According to TASK, the (100) surface of GeSi₂ (space group No. 11) (d_slab = 11.0 Å, hydrogen termination) has a calculated band gap of 1.7 eV.
At the vdW-DF3-opt1 level, the (101̄1) surface of Au₃AgSn₃ (space group No. 148) (12.9 Å thick) shows a calculated band gap of 0.0 eV.
At the hybrid DFT (HSE06) level, Sc₄BBrCl₄ (space group No. 12) shows a calculated band gap of 0.0 eV.
According to HSE03, VCu₃Ru₅ (space group No. 44) has a calculated band gap of 0.0 eV.
At the vdW-DF2 level, pyrochlore-type Sc₂Si₂O₇ shows a calculated band gap of 3.8 eV.
According to DFT (r2SCAN), the (110) surface of Tl5Br4I (space group I4/mmm) (6.6 Å film) has a calculated band gap of 3.1 eV.
At the DFT (LDA) level, the (010) surface of InGaPAs (space group No. 25) (18.3 Å thick) shows a calculated band gap of 0.5 eV.
At the vdW-DF2 level, YNi₂CuGa₄ (space group No. 166) shows a calculated band gap of 0.0 eV.
At the HLE16 level, the (001) surface of SrPb₂F₆ (space group No. 71) (12.4 Å thick) shows a calculated band gap of 5.9 eV.
According to HSEsol+SOC, WRuGe₂ (space group No. 225) has a calculated band gap of 0.0 eV.
According to DFT-PBEsol, HfZr₃Ni₂Ge₂Si₂ (space group No. 8) has a calculated band gap of 0.0 eV.
According to DFT (r2SCAN), Sc₆O₄N (space group No. 5) has a calculated band gap of 0.0 eV.
At the DFT-PBEsol level, CaLaPd₂P₂ (space group No. 12) shows a calculated band gap of 0.0 eV.
According to HISS, the (001) surface of CaPd₂Sb (space group No. 62) (9.1 Å thick) has a calculated band gap of 0.0 eV.
According to hybrid DFT (HSE06), the (010) surface of Au₅Cu (space group No. 38) (5.7 Å thick) has a calculated band gap of 0.0 eV.
At the hybrid DFT (HSE06) level, Ba2SnBiO6 (space group Fm-3m) shows a calculated band gap of 0.0 eV.
According to DFT-PBEsol, the (101̄1) surface of kagome FeGe (7.7 Å thick) has a calculated band gap of 0.0 eV. In experiments on bulk FeGe (hexagonal kagome (CoSn type), P6/mmm), the band gap is 0 eV (metallic, no gap).
According to hybrid DFT (HSE06), RhCo (space group No. 99) has a calculated band gap of 0.0 eV.
At the HISS level, the (001) surface of IrCo (space group No. 141) (7.4 Å thick) shows a calculated band gap of 0.0 eV.
According to hybrid DFT (HSE06), the (100) surface of TaVWSi₆ (space group No. 42) (9.1 Å thick) has a calculated band gap of 0.0 eV.
At the HSE12s level, a thin (111)-oriented layer of Rh₃Ga (thickness ≈ 13 Å) shows a calculated band gap of 0.0 eV.
According to hybrid DFT (HSE06), In₂AlN₂P (space group No. 5) has a calculated band gap of 0.0 eV.
According to hybrid DFT (HSE06), a thin (100)-oriented layer of NbPd₈ (≈8-Å-thick layer, film plane {110} in the underlying cubic frame) has a calculated band gap of 0.0 eV.
At the DFT (LDA) level, UFe₂P₂ (space group No. 139) shows a calculated band gap of 0.0 eV.
At the hybrid DFT (HSE06) level, Sb₂TaVO₈ (space group No. 8) shows a calculated band gap of 2.2 eV.
According to hybrid DFT (HSE06), the (100) surface of Ti₂TaMo₆ (space group No. 12) (7.7 Å thick) has a calculated band gap of 0.0 eV.
At the hybrid DFT (HSE06) level, Hf3WC4 (space group C2/m) shows a calculated band gap of 0.0 eV.
At the PBE0@PBE level, the (110) surface of zinc-blende AlAs (space group No. 216) (12.1 Å thick) shows a calculated band gap of 2.3 eV. In experiments on bulk AlAs (F-43m), the band gap is 2.16 eV.
At the hybrid DFT (HSE06) level, the (010) surface of Hf₂N₂O (space group No. 11) (6.8 Å thick) shows a calculated band gap of 3.0 eV.
At the DFT-PBEsol level, the (112̄0) surface of PtNi₃ (space group No. 166) (5.2 Å thick) shows a calculated band gap of 0.0 eV.
At the DFT (r2SCAN) level, Mg₆Pd₅Sn (space group No. 71) shows a calculated band gap of 0.0 eV.
At the mTASK level, the (100) surface of YSc2N3 (space group P21/m) (5.6 Å film) shows a calculated band gap of 1.5 eV.